Simulation summary

SevenNet-l3i5 (machine-learned potential) run on CuAg2SnTe4 (I-42m) (remark: without LO-TO splitting) finished: highest phonon wavenumber at q = 0 (without LO–TO splitting) = 174 cm^-1
LDA run on Ti3WCN3 (P4/mmm) finished: near-Fermi-level density of states (DOS, window half-width ≈ 0.2 eV) = 0.444 states/eV per atom
PBEsol run on lithium aluminum disulfide (LiAlS2) (P63/mmc) finished: atomic volume = 19.2 Å3/atom
PBEsol+DMFT run on Ta4TiVN6 (P-6) finished: largest local d moment surviving at long times in the paramagnet = 0.048 μB, maximum equal-time d-shell moment = 1.687 μB, quasiparticle mass enhancement = 1.076
MS1 run on SrMgSi4 (P6/mmm) finished: near-Fermi-level density of states (DOS, window half-width ≈ 0.2 eV) = 0.430 states/eV per atom
PET-MAD-S 1.6 (machine-learned potential) run on Sc3C2 (P-3m1) (remark: doubtful: it relaxed to a cell whose proportions differ from the given one's by over 8%; without LO-TO splitting) finished: highest phonon wavenumber at q = 0 (without LO–TO splitting) = 522 cm^-1
HSE06 run on Ti3TaIn2 (P4/mmm), at 2.5 GPa finished: lowest q = 0 optical phonon frequency ν_opt (minus sign if imaginary) = 99.01 cm^-1
HSE06+BSE run on CsO3Cl (R3m) finished: binding energy of the lowest Q = 0 exciton = 3.026 eV, first bright exciton energy E_X = 4.975 eV, refractive index at 589 nm including excitonic effects = 1.659 [observed: refractive index = 1.508 (powder, at 589 nm, along c, grain immersion in white light)]
r2SCAN run on AlPSe4 (I-4) finished: mass density = 3.868 g/cc, avg. NN distance r_NN = 2.251 Å, unit-cell edge length a = 5.910 Å, length of lattice vector c = 9.191 Å, Se-site bond length averaged over the 2 nearest neighbours = 2.315 Å
HSE06 run on CdZn4S2Te3 (R3m), -1.6% biaxial strain in the (10-10) plane (remark: without LO-TO splitting) finished: highest phonon wavenumber at q = 0 (without LO–TO splitting) = 330 cm^-1
MN15-L run on MgZr3N (Pmmm), -1.2% uniaxial deformation along [100] finished: near-Fermi-level density of states (DOS, window half-width ≈ 0.2 eV) = 0.571 states/eV per atom
HSE06 run on chalcopyrite ZnGeSb2 (I-42d), under biaxial strain of +1.5% in the (001) plane finished: atomic volume = 29.0 Å3/atom